Ag [Fm-3m], In substituting for Ag, 1 in 27 | r2SCAN | lattice constant a 4.118 Å | mean distance from the doped site to its 12 nearest neighbours 2.930 Å | change in volume per atom 1.073 %
NaPb2O6I [P21/c], P substituting for O (site 1 of 3), 1 in 24 | LDA (remark: doubtful: it includes the strain energy of another functional's geometry) | substitution energy 4.8 eV
Pt$_2$Sn$_3$ [P6$_3$/mmc, hexagonal], Cu$_{\mathrm{Pt}}$, 25% Cu substitution | r2SCAN | density of states within about 0.4 eV of the Fermi level 0.314 states/eV per atom
Sc$_5$NiAg$_4$ [P4/mmm, tetragonal] | PET-OMat-S (machine-learned potential) (remark: without LO-TO splitting) | top optical phonon 242 cm-1
RhNi$_5$Cu$_6$ [P2/m, monoclinic], (001) surface, 18.4 Å thick film | HSE06 | calculated band gap 0.0 eV
scheelite-type SrCrO$_4$ | PBEsol (remark: without LO-TO splitting) | top optical phonon 934 cm-1; vs observed: SrCrO4 (P21/c): highest zone-centre phonon 970 cm⁻¹ (single crystal, Raman spectroscopy)
Sc$_4$SeS$_2$ [R$\bar{3}$m, rhombohedral], V$_{\mathrm{S}}^{0}$, 28-atom supercell | r²SCAN+SOC | density of states within about 0.4 eV of the Fermi level 0.647 states/eV per atom
Sr$_4$Mg$_3$Ag [P4/mmm, tetragonal], (110) surface, 14.3 Å thick film | HSE06 | work function 2.8 eV
LiMnO$_2$ [Fddd, orthorhombic], Mg$_{\mathrm{Li}}$, 1 of 8 replaced | r²SCAN+rVV10 | net spin moment of the cell 1 μB | largest spin moment on one atom 4.156 μB
Ni2AgSn [Ama2], (100) surface, 6.6 Å film | PET-MAD-S 1.6 (machine-learned potential) | surface energy 1.0 J/m2
BaGaAl [P4/nmm, tetragonal], Hg$_{\mathrm{Ga}}$, 1 of 8 replaced | LDA (remark: doubtful: it includes the strain energy of another functional's geometry) | substitution energy -0.3 eV
Ti4Co2Al5 [P2/m] | HSEsol | calculated band gap 0.0 eV
Mg2ScSn [P4/mmm], Bi substituting for Sn, 1 in 8 | SOGGA | density of states within about 0.4 eV of the Fermi level 0.437 states/eV per atom
IrPdNi2Si2 [#99] | HSE06 | calculated band gap 0.0 eV
Co$_4$NiCu [P$\bar{6}$, hexagonal], Zn$_{\mathrm{Cu}}$, 1 of 6 replaced | PBEsol (remark: doubtful) | net spin moment of the cell 41.5 μB
OsHCl$_6$ [C2/m, monoclinic], Tc$_{\mathrm{Os}}$, 1 of 4 replaced | MACE-MPA-0 (machine-learned potential) (remark: doubtful: it includes the strain energy of another functional's geometry) | substitution energy -1.1 eV
Mo$_4$Cr$_2$S$_4$AsSe$_7$ [Cm, monoclinic], pair arrangement: intermediate | r²SCAN+rVV10 | shortest distance between the two As atoms 4.771 Å
V$_3$CrFe$_{10}$ [Amm2, orthorhombic] | PBEsol | density of states within about 0.4 eV of the Fermi level 0.774 states/eV per atom | spin polarisation near the Fermi level 21.10 % | largest spin moment on one atom 2.477 μB | energy of mixing from Cr2Fe5 and V2Fe5 in the I4/mmm structure -11.25 meV/atom
Rb$_2$H$_2$SeO$_2$Cl$_4$ [Cmc2$_1$, orthorhombic], V$_{\mathrm{H}}^{0}$ (site 1 of 2), 44-atom supercell | r2SCAN | net spin moment of the cell 1 μB | largest spin moment on one atom 0.353 μB
Ca$_2$IrSi [R3m, rhombohedral] | HISS | density of states within about 0.4 eV of the Fermi level 0.578 states/eV per atom
Hf$_6$FeNi [C2/m, monoclinic] | r2SCAN | lattice constant a 6.354 Å | lattice constant b 6.354 Å | lattice constant c 8.080 Å
NbSiSb [P4/nmm, tetragonal], (100) surface, 7.3 Å thick film | AM05 | calculated band gap 0.0 eV
Pb$_4$Sn$_4$S$_4$TeSe$_3$ [Cm, monoclinic] | LDA (remark: doubtful: it includes the strain energy of another functional's geometry) | energy of mixing from PbSnSSe and PbSnSTe in the R-3m structure 14.62 meV/atom
Hf$_3$NiC [Cmcm, orthorhombic] | r2SCAN | volume 16 Å³/atom
Hg6SSe5 [C2], I substituting for Se (site 2 of 3), 1 in 15 | r²SCAN+D3(BJ) | substitution energy 0.6 eV
Ru$_2$Co$_3$Ni$_2$ [R3m, rhombohedral], (11$\bar{2}$0) surface, 5.1 Å thick film | r2SCAN | work function 4.4 eV
Hf$_2$Ge [P$\bar{6}$2m, hexagonal], Ti$_{\mathrm{Hf}}$ (11-fold site), 1 of 18 replaced | HSE06 | density of states within about 0.4 eV of the Fermi level 0.356 states/eV per atom
Sc3Pt2Ag3 [P-62m], (10-10) surface, 18.8 Å film | PBEsol | surface energy 1.8 J/m2
BaSrSn$_2$Se$_4$ [P2/m, monoclinic], Bi$_{\mathrm{Sn}}$ (site 1 of 2), 1 of 8 replaced | PBEsol | lattice constant a 7.702 Å | lattice constant b 4.387 Å | lattice constant c 7.513 Å | mean distance from the doped site to its 6 nearest neighbours 3.073 Å | change in volume per atom 0.357 %
Cs$_2$IrFCl$_5$ [I4mm, tetragonal], (100) surface, 7.1 Å thick film | HSE03 | calculated band gap 1.3 eV
KLaO$_2$ [P6$_3$/mmc, hexagonal], V$_{\mathrm{K}}^{0}$, 32-atom supercell | r²SCAN+D4 | net spin moment of the cell 1 μB | largest spin moment on one atom 0.084 μB
RbK5P2(11-20) [P3m1, No. 156], 14.1 Å thick layer | HISS (remark: doubtful: it includes the strain energy of another functional's geometry) | surface energy 0.3 J/m2